DFT results

scandium tantalate (ScTaO4) [P-4m2], at a pressure of 4 GPa
functional: LDA
V/N: 10.0 A^3/atom

RbSn2As3O12 [R-3]
functional: MACE-MPA-0 (machine-learned potential)
V/N: 15.5 A^3/atom

Cd3HgZnSe5 [P1], Cm ordered phase, 33% dissimilar pairs
functional: Stillinger-Weber (force field)
V/N: 26.7 A^3/atom

NaPt3Al [P6/mmm], ε_[0001] = +1%, uniaxial
functional: PET-OMAD-S (machine-learned potential)
V/N: 16.9 A^3/atom

BaCaTi2O6 [Fm-3m]
functional: PBEsol
V/N: 12.0 A^3/atom

Fe2CoPd [Pmmm], under biaxial strain of -0.5% in the (010) plane
functional: MACE-MPA-0 (machine-learned potential)
V/N: 12.8 A^3/atom

rock-salt HfN [Fm-3m]
functional: PBE
V/N: 11.8 A^3/atom
experimental value: volume 11.53 Å³/atom (diffraction)

Ge2BiSbTe5 [R3m]
functional: LDA
V/N: 29.8 A^3/atom